{"formula": "rock-salt EuTe", "sg": "Fm-3m", "lab value": "a = 6.597 Å", "xc": "revPBE", "lattice parameter a [angstrom]": 6.625}
{"formula": "tetragonal TlCuSe2", "sg": "I-42d", "lab value": "a = 5.844, c = 11.65 Å (chalcopyrite, L.T., 298 K)", "xc": "r²SCAN-L", "lattice parameter a [angstrom]": 5.930, "unit-cell edge length c [angstrom]": 11.935}
{"formula": "YAuGe", "sg": "P63mc", "lab value": "a = 4.406, c = 7.301 Å (single crystal, 295 K, single-crystal X-ray diffraction)", "xc": "DFT-PBEsol", "lattice parameter a [angstrom]": 4.413, "unit-cell edge length c [angstrom]": 7.216}
{"formula": "cyanospinel K2Zn(CN)4", "lab value": "a = 12.57 Å (H1_1 (spinel type), diffraction)", "xc": "RPBE", "lattice parameter a [angstrom]": 12.997}
{"formula": "rhombohedral CrF3", "sg": "R-3c", "lab value": "a = 4.98, c = 13.22 Å (trigonal)", "xc": "PBE+D3", "remark": "D3 may have made this false", "lattice parameter a [angstrom]": 4.963, "unit-cell edge length c [angstrom]": 13.321}
{"formula": "wurtzite CdSe", "lab value": "a = 6.05 Å", "xc": "OFR2", "lattice parameter a [angstrom]": 4.302, "unit-cell edge length c [angstrom]": 7.018}
{"formula": "bixbyite In2O3", "sg": "Ia-3", "lab value": "a = 10.09 Å (powder, X-ray diffraction)", "xc": "r²SCAN0", "lattice parameter a [angstrom]": 10.075}
{"formula": "α-ThC2", "lab value": "a = 6.691, b = 4.231, c = 6.744 Å (monoclinic C2/c, powder, on the paper's own axes)", "xc": "BLYP", "lattice parameter a [angstrom]": 6.833, "lattice constant b [angstrom]": 4.327, "unit-cell edge length c [angstrom]": 6.874, "∠(a, c) [°]": 103.34}
{"formula": "monoclinic KYbSiS4", "sg": "P21", "lab value": "a = 6.316, b = 6.557, c = 8.571 Å (single crystal, 298 K, single-crystal X-ray diffraction, on the paper's own axes)", "xc": "optB86b-vdW", "lattice parameter a [angstrom]": 6.392, "lattice constant b [angstrom]": 6.475, "unit-cell edge length c [angstrom]": 8.515, "∠(a, c) [°]": 108.22}
{"formula": "B1 CsH", "lab value": "a = 6.38 Å (NaCl type (B1))", "xc": "RPBE", "lattice parameter a [angstrom]": 6.657}
{"formula": "gamma-AgI", "lab value": "a = 6.495 Å (miersite, sphalerite type, 298 K, X-ray diffraction)", "xc": "B3LYP", "lattice parameter a [angstrom]": 6.769}
{"formula": "orthorhombic MgTe2O5", "sg": "Pbcn", "lab value": "a = 7.239, b = 10.658, c = 5.988 Å (295 K, diffraction, on the paper's own axes)", "xc": "DFT-HSE06", "lattice parameter a [angstrom]": 7.309, "lattice constant b [angstrom]": 10.734, "unit-cell edge length c [angstrom]": 5.970}
{"formula": "downeyite (SeO2)", "lab value": "a = 8.35, c = 5.08 Å (selenolite, 299 K, X-ray diffraction)", "xc": "revPBE", "lattice parameter a [angstrom]": 9.424, "unit-cell edge length c [angstrom]": 5.312}
{"formula": "cubic Nd3Te4", "sg": "I-43d", "lab value": "a = 9.43 Å (Th3P4 type)", "xc": "BLYP", "lattice parameter a [angstrom]": 9.788}
{"formula": "wurtz-stannite Cu2MgSiS4", "lab value": "a = 7.563, b = 6.448, c = 6.179 Å (single crystal, single-crystal X-ray diffraction, on the paper's own axes)", "xc": "r²SCAN-L", "lattice parameter a [angstrom]": 7.530, "lattice constant b [angstrom]": 6.416, "unit-cell edge length c [angstrom]": 6.177}
{"formula": "CoSb3", "sg": "Im-3", "lab value": "a = 9.037 Å (skutterudite, 298 K)", "xc": "r²SCAN+rVV10", "lattice parameter a [angstrom]": 9.020}